Calculated properties

| Formula | Symmetry | Case | Method | Remark | Result | measured |
|---|---|---|---|---|---|---|
| Pb2ZnTe3 | I4/mmm | P = 0.5 GPa | TPSS | doubtful | density of states within about 0.2 eV of the Fermi level 0.071 states/eV per atom | - |
| GeSSe | - | two-dimensional crystal | PBEsol | doubtful | electron affinity 5.6 eV | - |
| Zr4Al3C6 | P63/mmc | +1.5% strain applied along the [0001] axis | LDA | - | density of states within about 0.4 eV of the Fermi level 0.099 states/eV per atom | - |
| TeSO6 | I4/mmm | P = 7.5 GPa | PET-OMat-S (machine-learned potential) | - | volume 11 Å³/atom | - |
| WMo2N3 | P-6m2 | -3% uniaxial strain along [0001] | PBEsol | - | density of states within about 0.4 eV of the Fermi level 0.429 states/eV per atom; energy relative to the unstrained cell 20.34 meV/atom; uniaxial stress, positive in tension -21.51 GPa | - |
| In2BN3 | P3m1 | - | PBEsol | - | computed band gap 0.2 eV | - |
| NaLaTi2O6 | P4/mmm | at 12 GPa | revPBE+U | - | bulk modulus 218 GPa | - |
| InAlO3 | R3c | -1% strain applied along the [1-100] axis | HSE06@PBE | - | computed smallest direct gap 4.103 eV | - |
| Ni2CuAl2 | I4/mmm | - | r2SCAN | - | computed band gap 0.0 eV | - |
| boron nitride (BN) | P-6m2 | - | GFN1-xTB (tight binding) | - | lowest optical phonon at the zone centre (negative if imaginary) 10.61 cm⁻¹ | - |
| palladium ditelluride (PdTe2) | P-3m1 | (0001) in-plane biaxial strain of -2% | PET-OMAD-S (machine-learned potential) | - | volume 23 Å³/atom | unstrained PdTe2 (P-3m1): volume = 23.90 Å³/atom (113 K, diffraction) |
| AgBiNb2O6 | Pmm2 | - | PBE | doubtful: the gap is so narrow that the bands may be inverted | mean electron effective mass 0.42 m_e | - |
| YScSi2O7 | C2 | shear strain of +5.4% between the [010] and [100] directions | LDA | - | computed smallest direct gap 4.947 eV | - |
| tantalum(III) nitride (TaN) | P63mc | - | MS2 | - | density of states within about 0.2 eV of the Fermi level 0.171 states/eV per atom | - |
| BaBi2Pb | P4/mmm | - | BLYP | - | volume 38 Å³/atom | - |
| Pb | Im-3m | - | LDA | - | density of states within about 0.2 eV of the Fermi level 0.577 states/eV per atom; mean Fermi velocity 13.37 10⁵ m/s | - |